Crystal & Space group & Case & Method & Remark & Result & experiment \\
\hline
hexagonal YNbN2 & P63/mmc, #194 & - & HSE06 & - & calculated E_gap 0.36 eV & - \\
monoclinic Cd2Zn2Se3Te & C2, #5 & -1% isotropic strain within the (001) plane & r2SCAN & - & strain energy 1.412 meV/atom; mean biaxial stress (tension positive) -0.745 GPa & - \\
rhombohedral SrPdBr6 & R-3, #148 & - & LDA & without LO-TO splitting & highest Γ-point phonon frequency 253 cm-1 & - \\
HfZrMoS6 & P-31m & - & vdW-DF-cx & doubtful: it includes the strain energy of another functional's geometry & formation enthalpy -1.43 eV per atom & - \\
monoclinic C10H4Br2N4S4 & P21/c, #14 & - & HISS & - & m_e* 1.47 m₀ & - \\
tetragonal Al4MnCu & P4/mmm, #123 & at the lattice parameters of Ti4MnCu & SCAN+rVV10 & - & density of states within about 0.2 eV of the Fermi energy 0.470 states/eV per atom; spin polarization around the Fermi energy -12.27 %; largest on-site spin moment 2.829 μ_B & - \\
B2 PdIn & - & (110) plane strained biaxially by +3.6%, remaining dimensions unchanged & PET-OMat-S (machine-learned potential) & - & strain energy 29.59 meV/atom; mean biaxial stress (tension positive) 6.608 GPa & - \\
LaCoPtSi2 & P4/nmm & - & PBEsol & - & density of states within about 0.2 eV of the Fermi energy 0.547 states/eV per atom; spin polarization around the Fermi energy 14.02 %; G_VRH 62.21 GPa; Hill Young's modulus E_H 163.7 GPa; elastic stiffness c11 241.9 GPa; elastic stiffness c12 83.20 GPa & - \\
Cs5CuO2Te & P4/mmm & - & r2SCAN & - & lattice parameter a 5.983 Å; c-axis lattice parameter 9.571 Å; density 4.303 g cm⁻³; mean nearest-neighbour distance 2.712 Å & - \\
β-chromium(III) phosphate & - & alternating spin-up and spin-down (001) planes & optB88-vdW & - & net spin moment 0.00 μ_B/atom & - \\
monoclinic Sb5BP6 & C2/m, #12 & at the lattice parameters of In5BP6 & PBEsol & - & density of states within about 0.4 eV of the Fermi energy 0.396 states/eV per atom & - \\
delta-GaSe & P63mc & - & r2SCAN+D3(BJ) & - & lattice parameter a 3.754 Å; c-axis lattice parameter 32.08 Å; density 5.044 g cm⁻³; mean nearest-neighbour distance 2.444 Å; smallest first-neighbour distance of selenium 2.456 Å; maximum distance from Se to its first-shell neighbors 2.457 Å & a = 3.755, c = 31.99 Å (diffraction); GaSe (phase not stated): density 5.03 g/cm³ (298 K) \\
triclinic C31H16Br2N9 & P-1, #2 & under 3 GPa pressure & r2SCAN+D3(BJ) & - & volume 10.2 A^3/atom & C31H16Br2N9 (P-1) at ambient pressure: volume 12.22 Å³/atom (293 K, diffraction) \\
rhombohedral C4F6 & R-3m, #166 & +1% isotropic strain within the (0001) plane & SevenNet-l3i5+D3(BJ) (machine-learned potential) & without LO-TO splitting & highest Γ-point phonon frequency 2070 cm-1 & - \\
orthorhombic V2ClI5 & Amm2, #38 & - & rev-vdW-DF2 & - & formation enthalpy -0.90 eV per atom & - \\
orthorhombic lithium pertechnetate & Cmcm, #63 & - & PET-OMat-S (machine-learned potential) & - & bulk modulus 20 GPa & - \\
rhombohedral SrMg2As2O8 & R-3, #148 & - & r2SCAN & - & volume 12.1 A^3/atom & - \\
orthorhombic Ag7Mg & Fmmm, #69 & - & PBEsol & without LO-TO splitting & highest Γ-point phonon frequency 231 cm-1 & - \\
monoclinic FePTe & P21/c, #14 & - & r2SCAN & - & average distance from the Te site to its 4 nearest neighbors 2.577 Å & - \\
tetragonal LiCo2SbSe4 & I-42m, #121 & -1.5% isotropic strain within the (001) plane & r2SCAN & - & strain component in the direction normal to (001) 2.033 % & - \\
Ti5Ga2N3 & R-3m & at 2 GPa & WC & - & density of states within about 0.2 eV of the Fermi energy 0.514 states/eV per atom & - \\
orthorhombic HfRuGe & Pnma, #62 & -1% isotropic strain within the (100) plane & PBEsol & - & density of states within about 0.4 eV of the Fermi energy 0.478 states/eV per atom; strain energy 4.002 meV/atom; mean biaxial stress (tension positive) -3.828 GPa & - \\
tetragonal Na2MnSnSe4 & I-4, #82 & - & PBEsol & - & volume 28.1 A^3/atom & - \\
Sr2LaRuO6 & P-1 & - & PBEsol+DMFT & - & highest long-lived on-site d-electron moment in the paramagnetic (PM) phase 2.429 μ_B; max. instantaneous d moment 2.734 μ_B & - \\